Na2Ba2UO2S4 (P-1): calculated and measured properties

Volume
- expt.: 22.92 Å³/atom (100 K, diffraction)
- calculated, PET-OMat-S (machine-learned potential): 23.95 Å³/atom
- calculated, r²SCAN+D3(BJ): 22.94 Å³/atom
- calculated, r²SCAN+rVV10: 22.97 Å³/atom
- calculated, PBEsol: 22.69 Å³/atom
- calculated, r2SCAN: 23.42 Å³/atom
- calculated, PET-MAD-S 1.6 (machine-learned potential): 23.4 Å³/atom
- calculated, HSE06: 23.47 Å³/atom